Calculated properties

Calculations on a Zr_Sn^{0} center in Ba2O6SnZr (Fm-3m) (40-atom supercell, elemental reference states) with N12 yield an E_form of -4.98 eV. Calculations on a (11-20)-oriented BiC2Sc4Zn surface (P-6m2) (8.4 Å thin film) with DFT (r2SCAN) yield a work function Φ of 2.84 eV. With PBEsol+SOC, we obtain for CoO6Sb2 (P-31m) (remark: not the ground state) a largest local magnetic moment (spin contribution) of 2.623 μB and a largest magnitude of the atomic orbital moment μ_L of 0.167 μB. In the lab, CoO6Sb2 (P42/mnm) shows an ordered moment of 3.3 μB (for Co, give or take 0.2, extrapolated to 0 K, by neutron diffraction). With DFT (LDA), we obtain for a (010)-oriented Pd5Te surface (Cmmm) (11.5 Å thin film) (remark: doubtful: it includes the strain energy of another functional's geometry) an E_surf of 2.07 J/m². With r2SCAN+SOC, we obtain for the (10-10) surface of Mg3Y4Bi (R-3m) (7.7 Å film) (remark: doubtful: it includes the strain energy of another functional's geometry) an E_surf of 1.02 J/m². Calculations on Ag4Sc5Zr (P4/mmm) with BEEF-vdW yield a computed energy band gap of 0.00 eV. Calculations on a (010)-oriented As3GeInZn surface (Cm) (4.1 Å thin film) with MACE-MPA-0 (machine-learned potential) yield an E_surf of 0.42 J/m². With DFT (LDA), we obtain for MgS4Ta2 (Pnnm) (remark: doubtful: it includes the strain energy of another functional's geometry) a ΔE_f of -1.41 eV/atom.